Task: estimate the r²SCAN result for PdMgTe (space group F-43m).
Answer: bulk modulus 83 GPa

Q: What does HSE06, as a correction to r2SCAN+rVV10 give for ReZnO3F3(0 1 0) surface (space group Pmn21)?
A: The ionisation energy by HSE06 is 9.76 eV and the electron affinity by HSE06 at the most stable face is 5.09 eV.

Task: estimate the r²SCAN result for Hf5Sc2RbN8 (space group P63/mmc).
Answer: volume 13 Å³ per atom

Task: estimate the r²SCAN result for Al7CdZr2Ba2 (space group P-3m1).
Answer: density 3.91 g/cm³, cohesive energy 3.82 eV/atom and states at Fermi level 0.56 per eV per atom

Task: estimate the r²SCAN result for the (112) surface of CaAl4 (space group I4/mmm).
Answer: work function 4.0 eV

Q: What does HSE06+D3 give for barium hexafluorophosphate (Ba(PF6)2) (space group P-4m2)?
A: The formation energy is -3.1 eV per atom.

Q: What does HSE06 give for manganese(II) diarsenate (Mn2As2O7) (space group P21/c)?
A: The calculated least direct gap is 2.96 eV.

Task: estimate the r²SCAN result for GaAl2CrVSiO12 (space group P-1).
Answer: bulk modulus 109 GPa

Task: estimate the r²SCAN result for Ga2BeO4 (space group Fd-3m).
Answer: calculated least direct gap 4.73 eV

Q: What does r²SCAN give for a H interstitial in Ru2Ni8PrLa (space group Pmma) (remark: 4f moments left out)?
A: The binding energy of one added H atom is 0.13 eV, the volume that one added H atom takes up is 0.3 Å³ and the change of the cell's net moment with one H atom added is -1.5 μB.

Q: What does the study of a defect (r2SCAN, against HSE06's band edges) give for a H interstitial in ordered CsGa0.5Al0.5TiO4 (space group P21)?
A: The defect's formation energy in mid-gap, under the growth that favours it is 0.74 eV.

Task: estimate the r2SCAN+rVV10 result for Tl2Ba5F12 (space group R-3m).
Answer: shear modulus 16 GPa and Young's modulus 42 GPa

Q: What does r²SCAN give for germanium monoarsenide (GeAs) (space group P-1)?
A: The shear modulus is 10 GPa and the Young's modulus is 25 GPa.

Task: estimate the HSE06 result for GaCr2RhO6 (space group C2/c).
Answer: volume 10 Å³ per atom

Task: estimate the r2SCAN+U result for HfMnO3 (space group Ibca).
Answer: formation energy -3.1 eV per atom

Q: What does PBEsol ΔSCF, scaled to measurement give for CaY(BO3)(CO3) (space group P2/c)?
A: The estimated energy of Ce³⁺'s lowest 4f-5d absorption is 3.57 eV.